First-principles data

Sn3CuAg (space group No. 156); DFT (PBE); computed band gap 0.00 eV
ordered Ga0.5Al0.5N (space group No. 156), (0001)-plane biaxial strain: +3%; HSE06@PBE; computed band gap 3.73 eV
ordered In0.5Al0.5N (space group No. 156), under biaxial strain of -3.6% in the (10-10) plane, other dimensions fixed; DFT (PBEsol); computed band gap 1.17 eV [measured: In0.5Al0.5N (alloy, wurtzite, P63mc): optical gap = 2.56 eV (film, sputtered on sapphire, degenerate n-type 10^20-10^21 cm-3, Burstein-Moss shifted)]
SrCaPd4P4 (space group Cmmm); DFT-LDA; computed band gap 0.00 eV
rhombohedral antimony (space group No. 166), 1 GPa; PBE+D3(BJ); computed band gap 0.00 eV [measured: Sb (amorphous) at ambient pressure: band gap = 0.1 eV]
ordered Sn0.25Si0.75 (space group No. 156); revTPSS; computed band gap 0.00 eV
NaCl-type barium telluride, +1.5% strain along the [001] axis, no transverse cell relaxation; PBE0@PBE; computed band gap 2.87 eV
B3 zinc(II) oxide, (111)-plane biaxial strain: +4.5%; rSCAN; computed band gap 0.94 eV [measured: unstrained ZnO (zinc blende, F-43m): band gap = 3.27 eV]
half-Heusler PdTiGe; DFT-LDA; computed band gap 0.74 eV
ordered Ga0.5In0.5As (space group No. 122); DFT (PBEsol); computed band gap 0.00 eV [measured: Ga0.5In0.5As (alloy, F-43m): band gap = 0.72 eV (polycrystal, 300 K, direct, n = 5e16 to 2.5e18 cm-3, photoconductivity)]
fcc calcium, (001)-plane biaxial strain: -4.5%; DFT-LDA; computed band gap 0.00 eV [measured: unstrained Ca (Fm-3m): band gap = 0 eV (a metal, no gap)]
NbTaCN (space group No. 156); r2SCAN+D3(BJ); computed band gap 0.00 eV
orthorhombic silicon disulfide, +2.4% uniaxial strain parallel to [100]; PBE+D3(BJ); computed band gap 2.62 eV
rock-salt lanthanum monotelluride; optB88-vdW; computed band gap 0.00 eV [measured: band gap = 0 eV (NaCl type, a metal, no gap)]
fluorite-type platinum dialuminide (space group No. 225), (110)-plane biaxial strain: +2.4%; r2SCAN meta-GGA; computed band gap 0.00 eV [measured: unstrained PtAl2 (Fm-3m): band gap = 0 eV (a metal, no gap)]
body-centered cubic niobium metal, 5 GPa; DFT (PBE); computed band gap 0.00 eV [measured: Nb (Im-3m) at ambient pressure: band gap = 0 eV (a metal, no gap)]
ordered NaMg0.25Zn0.75As (space group No. 121); PBE0@PBE; computed band gap 1.83 eV
TaNaN2 (space group No. 166), (11-20)-plane biaxial strain: -1.6%; HSE06@PBE; computed band gap 2.25 eV
antifluorite lithium selenide, (001)-plane biaxial strain: +0.5%; HSE06@PBE; computed band gap 3.75 eV
delafossite silver indium oxide (space group No. 166), 10 GPa; HSE06@PBE; computed band gap 1.66 eV [measured: AgInO2 (α, delafossite, R-3m) at ambient pressure: band gap = 1.9 eV]
wurtzite boron nitride; PBE0; computed band gap 7.40 eV [measured: BN (hexagonal, P63/mmc): band gap = 5.9 eV]
GaBNP (space group No. 156), (0001)-plane biaxial strain: +3.6%; HSE06@PBE; computed band gap 1.09 eV
zinc-blende aluminum arsenide (space group No. 216), (110)-plane biaxial strain: +0.75%; DFT (PBEsol); computed band gap 1.28 eV [measured: unstrained AlAs (zincblende, F-43m): band gap = 2.15 eV (298 K)]
B1 barium sulphide, (110)-plane biaxial strain: -2.4%; HSE06 hybrid DFT; computed band gap 2.97 eV [measured: unstrained BaS (Fm-3m): band gap = 3.88 eV]